{"compound": "Fe2Se3O9", "space_group": "P63/m", "method": "vdW-DF-cx", "a-axis length [Å]": 7.852, "unit-cell edge length c [Å]": 7.349, "experiment": "a = 7.872, c = 7.326 Å (single crystal, single-crystal X-ray diffraction)"}
{"compound": "zabuyelite (Li2CO3)", "space_group": "C2/c", "method": "PBEsol", "a-axis length [Å]": 8.325, "b-axis lattice constant [Å]": 4.983, "unit-cell edge length c [Å]": 6.170, "unit cell parameter beta [degrees]": 114.12, "experiment": "a = 8.345, b = 4.975, c = 6.16 Å (4 K, neutron powder diffraction, on the paper's own axes)"}
{"compound": "Be2(BO3)(OH)", "space_group": "Pbca", "method": "LDA", "a-axis length [Å]": 4.381, "b-axis lattice constant [Å]": 9.624, "unit-cell edge length c [Å]": 11.852, "experiment": "a = 4.43, b = 9.776, c = 12.194 Å (diffraction, on the paper's own axes)"}
{"compound": "cubic ZrBaO3", "space_group": "Pm-3m", "method": "r2SCAN", "a-axis length [Å]": 4.210, "experiment": "a = 4.19 Å"}
{"compound": "YbAs", "space_group": "Fm-3m", "method": "optB86b-vdW", "a-axis length [Å]": 5.747, "experiment": "a = 5.698 Å (NaCl type)"}
{"compound": "L12 Pd3La", "method": "optB88-vdW", "a-axis length [Å]": 4.226, "experiment": "a = 4.233 Å (ordered Cu3Au type)"}
{"compound": "ZrIr", "space_group": "Pm-3m", "method": "revPBE", "a-axis length [Å]": 3.319, "experiment": "a = 3.318 Å (B2)"}
{"compound": "Cs2HgSn3S8", "space_group": "P212121", "method": "PBE", "a-axis length [Å]": 7.892, "b-axis lattice constant [Å]": 13.503, "unit-cell edge length c [Å]": 18.317, "experiment": "a = 7.667, b = 12.341, c = 17.901 Å (293 K, diffraction, on the paper's own axes)"}